crystal; space group; system; functional; result; expt.
monoclinic SSeSn3Te; C2; ordered, space group C2, 57% unlike pairs; PBE; "theoretical density 5.717 g cm⁻³; mean nearest-neighbour distance 2.905 angstrom; lattice parameter along the a axis 7.484 angstrom; b 13.13 angstrom; lattice parameter c 7.484 angstrom; lattice parameter β (conventional cell) 110.0 degrees"; -
monoclinic ordered Hf0.5Zr0.5S2; P21/m; -; PBEsol; "theoretical density 5.654 g cm⁻³; mean nearest-neighbour distance 2.545 angstrom; lattice parameter along the a axis 6.884 angstrom; b 3.756 angstrom; lattice parameter c 9.371 angstrom; lattice parameter β (conventional cell) 105.3 degrees"; -
orthorhombic BiKO6Sn2; Amm2; -; PBE; "theoretical density 6.789 g cm⁻³; mean nearest-neighbour distance 2.155 angstrom; lattice parameter along the a axis 8.255 angstrom; b 5.812 angstrom; lattice parameter c 5.929 angstrom; mean distance between the bismuth site and the 5 closest atoms 2.389 angstrom"; -
body-centered cubic tantalum metal; -; +1.5% isotropic strain within the (001) plane; PBEsol; "theoretical density 16.78 g cm⁻³; mean nearest-neighbour distance 2.855 angstrom; minimum first-shell distance around Ta 2.855 angstrom; longest Ta–X distance (X = first-shell neighbor) 2.855 angstrom; strain along the (001) plane normal -1.788 %"; unstrained Ta (cubic, Im-3m): density 16.6 g/cm³
trigonal ordered CoPdSi0.5Ge0.5; P3m1; -; PBEsol; "theoretical density 9.397 g cm⁻³; mean nearest-neighbour distance 2.383 angstrom; lattice parameter along the a axis 4.000 angstrom; lattice parameter c 5.500 angstrom; average first-shell bond length around the Pd site 2.704 angstrom"; -
lonsdaleite (carbon); -; -; LDA; "theoretical density 3.592 g cm⁻³; mean nearest-neighbour distance 1.528 angstrom; lattice parameter along the a axis 2.488 angstrom; lattice parameter c 4.144 angstrom; mean distance between the carbon site and the 4 closest atoms 1.534 angstrom"; "a = 2.518, c = 4.183 Å (polycrystal, XRD Rietveld refinement); C (fcc): density 3.515 g/cm³"
tausonite (strontium titanium oxide); -; uniaxial strain ε = -2.4% along [110]; PBEsol; "theoretical density 5.215 g cm⁻³; mean nearest-neighbour distance 2.088 angstrom; minimum first-shell distance around Sr 2.689 angstrom; longest Sr–X distance (X = first-shell neighbor) 2.773 angstrom; average transverse strain 0.612 %"; unstrained SrTiO3 (Pm-3m): density 5.11 g/cm³ (theoretical full density)
tetragonal O2SnZn; P-4m2; -; PBE; "theoretical density 5.698 g cm⁻³; mean nearest-neighbour distance 2.105 angstrom; lattice parameter along the a axis 3.490 angstrom; lattice parameter c 5.171 angstrom; mean distance between the tin site and the 4 closest atoms 2.335 angstrom"; -
cubic rubidium cadmium trifluoride; -; -; PBE; "theoretical density 4.643 g cm⁻³; mean nearest-neighbour distance 2.437 angstrom; lattice parameter along the a axis 4.500 angstrom; mean distance between the rubidium site and the 12 closest atoms 3.182 angstrom"; density 4.971 g/cm³ (perovskite (cubic), 298 K, X-ray), a = 4.399 Å (cubic perovskite)
rhombohedral HoLiSe2; R-3m; -; PBEsol; "theoretical density 6.214 g cm⁻³; mean nearest-neighbour distance 2.793 angstrom; lattice parameter along the a axis 3.998 angstrom; lattice parameter c 19.10 angstrom; mean distance between the holmium site and the 6 closest atoms 2.825 angstrom"; -
rhombohedral PbSeSnTe; R3m; -; rVV10; "theoretical density 6.890 g cm⁻³; mean nearest-neighbour distance 3.130 angstrom; lattice parameter along the a axis 4.494 angstrom; mean distance between the lead site and the 6 closest atoms 3.209 angstrom"; -
trigonal CSeSn2Te5; P3m1; -; rVV10; "theoretical density 6.059 g cm⁻³; mean nearest-neighbour distance 2.891 angstrom; lattice parameter along the a axis 4.182 angstrom; lattice parameter c 17.49 angstrom; average first-shell bond length around the Sn site 3.172 angstrom"; -
trigonal CHfNTa; P3m1; -; PBEsol; "theoretical density 13.86 g cm⁻³; mean nearest-neighbour distance 2.251 angstrom; lattice parameter along the a axis 3.048 angstrom; lattice parameter c 5.739 angstrom; mean distance between the hafnium site and the 6 closest atoms 2.302 angstrom"; -
tetragonal Cu3Fe3Sb2; P-4m2; -; PBEsol; "theoretical density 9.163 g cm⁻³; mean nearest-neighbour distance 2.640 angstrom; lattice parameter along the a axis 3.799 angstrom; lattice parameter c 7.554 angstrom; mean distance between the iron site and the 12 closest atoms 2.677 angstrom"; -
α-disodium disulfide; -; -; r2SCAN; "theoretical density 2.075 g cm⁻³; mean nearest-neighbour distance 2.496 angstrom; lattice parameter along the a axis 7.551 angstrom; lattice parameter c 5.352 angstrom; shortest Na nearest-neighbor distance 2.822 angstrom"; density 2.01 g/cm³ (α, Na2O2 type), a = 7.629, c = 5.394 Å (X-ray rotation and powder photographs)
trigonal NiS2Sn; P-3m1; -; PBEsol; "theoretical density 5.827 g cm⁻³; mean nearest-neighbour distance 2.477 angstrom; lattice parameter along the a axis 3.509 angstrom; lattice parameter c 6.456 angstrom; mean distance between the tin site and the 8 closest atoms 2.970 angstrom"; -
trigonal ordered NbSe0.5Te1.5; P3m1; -; PBE+D3(BJ); "theoretical density 7.339 g cm⁻³; mean nearest-neighbour distance 2.723 angstrom; lattice parameter along the a axis 3.562 angstrom; lattice parameter c 13.34 angstrom; mean distance between the niobium site and the 6 closest atoms 2.741 angstrom"; -
tetragonal cobalt difluoride; P42/mnm; -; PBEsol; "theoretical density 4.720 g cm⁻³; mean nearest-neighbour distance 1.989 angstrom; lattice parameter along the a axis 4.647 angstrom; lattice parameter c 3.159 angstrom; mean distance between the cobalt site and the 6 closest atoms 2.025 angstrom"; density 4.46 g/cm³ (tetragonal), a = 4.7, c = 3.18 Å (rutile)
tetragonal Se6Sr2TaTi; P4/mmm; -; PBE; "theoretical density 5.585 g cm⁻³; mean nearest-neighbour distance 2.709 angstrom; lattice parameter along the a axis 5.078 angstrom; lattice parameter c 10.12 angstrom; mean distance between the tantalum site and the 6 closest atoms 2.541 angstrom"; -
cubic Pt4ScZr; F-43m; -; PBEsol; "theoretical density 14.90 g cm⁻³; mean nearest-neighbour distance 2.772 angstrom; lattice parameter along the a axis 7.421 angstrom; mean distance between the platinum site and the 6 closest atoms 2.624 angstrom"; -
InTe; P63/mmc; -; PBE+D3(BJ); "theoretical density 5.681 g cm⁻³; mean nearest-neighbour distance 2.824 angstrom; lattice parameter along the a axis 4.315 angstrom; lattice parameter c 17.58 angstrom; mean distance between the tellurium site and the 3 closest atoms 2.859 angstrom"; InTe (tetragonal, I4/mcm): density 6.29 g/cm³
cubic perovskite BZO; -; -1.5% isotropic strain within the (001) plane; PBE; "theoretical density 6.174 g cm⁻³; mean nearest-neighbour distance 2.269 angstrom; minimum first-shell distance around Zr 2.086 angstrom; longest Zr–X distance (X = first-shell neighbor) 2.136 angstrom; strain along the (001) plane normal 0.863 %"; unstrained BaZrO3 (cubic, Pm-3m): density 6.26 g/cm³ (theoretical density)
rhombohedral CaMo6S8; R-3; -; PBEsol; "theoretical density 5.420 g cm⁻³; mean nearest-neighbour distance 2.421 angstrom; lattice parameter along the a axis 9.056 angstrom; lattice parameter c 11.29 angstrom; mean distance between the calcium site and the 8 closest atoms 2.956 angstrom"; a = 9.19, c = 11.29 Å (rhombohedral, hexagonal axes)
rhombohedral Co3In2Te2; R-3m; -; PBEsol; "theoretical density 8.630 g cm⁻³; mean nearest-neighbour distance 2.538 angstrom; lattice parameter along the a axis 5.391 angstrom; lattice parameter c 15.18 angstrom; mean distance between the tellurium site and the 3 closest atoms 2.421 angstrom"; -